spinel CoRh2O4: calculated and measured properties

Curie-Weiss temperature: calculated: r²SCAN+U fit to orders -19 K; r²SCAN+U -19 K | experiment: -31 K (spinel)
Lattice constant a: calculated: PBE+U 8.596 Å; PBEsol 8.438 Å; r2SCAN 8.505 Å; PBE 8.556 Å | experiment: 8.495 Å (powder, diffraction); 8.501 Å (spinel, quenched from 1073 K, X-ray diffraction)
Néel temperature: calculated: r²SCAN+U fit to orders, Monte Carlo 20 K; r²SCAN+U 20 K | experiment: 27 K
Magnon bandwidth: calculated: r²SCAN+U 5.1 meV; r²SCAN+U fit to orders 5 meV | experiment: 3.8 meV (highest magnon energy, roughly, at 4 K, by inelastic neutron scattering, on a powder)